Computed values

tetragonal SrCuO<sub>2</sub> by HSE12s+SOC => calculated band-gap energy 0.00 eV; vs measured: SrCuO2 (phase not stated): optical gap = 1.8 eV (charge-transfer gap)
NiCu<sub>4</sub>Ag<sub>2</sub>In<sub>2</sub> (space group C2/m) by DFT-PBEsol => calculated band-gap energy 0.00 eV
Cs<sub>3</sub>AuGe<sub>4</sub> (space group Pmmn), -1.5% uniaxial strain along [010], other dimensions held by BLYP => calculated band-gap energy 0.95 eV
BaVF<sub>6</sub> (space group R-3) by GAM (remark: doubtful) => calculated band-gap energy 0.00 eV
RhAl<sub>5</sub>Ir<sub>3</sub> (space group Imm2) by DFT-PBEsol => calculated band-gap energy 0.00 eV
chalcopyrite CdSnP<sub>2</sub>, +1% biaxial strain in the (100) plane by DFT-HSE06 => calculated band-gap energy 1.18 eV; vs measured: unstrained CdSnP2 (chalcopyrite, I-42d): band gap = 1.17 eV (298 K, direct)
Zr<sub>2</sub>PdCu<sub>3</sub>Al<sub>2</sub> (space group P3m1) by r2SCAN+rVV10 => calculated band-gap energy 0.00 eV
ZnHfO<sub>3</sub> (space group R-3) by HLE17 => calculated band-gap energy 5.06 eV
InAlO3 (space group R3c) by DFT-HSE06 => calculated band-gap energy 4.12 eV
Y<sub>3</sub>FeGa<sub>5</sub> (space group P-62m) by SOGGA => calculated band-gap energy 0.00 eV
Co<sub>2</sub>Pt<sub>2</sub>Cu<sub>3</sub> (space group C2/m), +0.75% biaxial strain in the (001) plane by HSE03 => calculated band-gap energy 0.00 eV
Sr<sub>2</sub>MgNbO<sub>6</sub> (space group C2/m) by DFT-HSE06 => calculated band-gap energy 0.00 eV
C<sub>20</sub>F<sub>18</sub> (space group C2) by rVV10 => calculated band-gap energy 3.14 eV
C<sub>14</sub>H<sub>8</sub>N<sub>2</sub> (space group P2<sub>1</sub>), at 1.5 GPa by DD-r2SCANH (remark: doubtful: this method may have relaxed the cell to another structure than the given one) => calculated band-gap energy 4.17 eV
InAl<sub>3</sub>AsPSb<sub>2</sub> (space group I2<sub>1</sub>2<sub>1</sub>2<sub>1</sub>) by GW (G0W0 from r2SCAN) => calculated band-gap energy 1.80 eV
C<sub>14</sub>H<sub>12</sub>O<sub>8</sub>S<sub>4</sub> (space group P-1), +2.4% uniaxial strain along [100] by DFT (LDA) => calculated band-gap energy 0.74 eV
ZnCdSe<sub>2</sub> (space group R3m) by DFT (LDA) => calculated band-gap energy 0.43 eV; vs measured: ZnCdSe2 (alloy, F-43m): band gap = 2.1 eV (experimental value quoted from Adachi's 2009 compilation)
PdCu<sub>5</sub> (space group P-62m) by MS2 => calculated band-gap energy 0.00 eV
WInOBr<sub>4</sub> (space group C2/m), -1.5% biaxial strain in the (100) plane by rev-vdW-DF2 => calculated band-gap energy 0.00 eV
HfTi<sub>3</sub>Si<sub>2</sub>C<sub>6</sub> (space group P3m1) by ωB97X => calculated band-gap energy 5.59 eV
Cs<sub>4</sub>Ca<sub>2</sub>Cl<sub>4</sub>IBr<sub>3</sub> (space group Amm2), +0.5% uniaxial strain along [010] by LAK => calculated band-gap energy 4.78 eV
Cl (space group I4/mmm) by DFT (LDA) => calculated band-gap energy 0.00 eV
EuAgTeF (space group P4/nmm), -3% uniaxial strain along [110] by DFT-PBEsol => calculated band-gap energy 0.00 eV
BaSc2Te4O12 (space group P-1), -3.6% uniaxial strain along [100], other dimensions held by DFT-HSE06 => calculated band-gap energy 4.66 eV